NaBe4SbO7 (P63mc): theory against experiment

Volume
- calculated, a learned potential, on a structure that the potential relaxed and DFT didn't, by a learned potential, on a structure that it relaxed and DFT didn't: 8.6 Å³/atom
- lab: 8.89 Å³/atom (diffraction)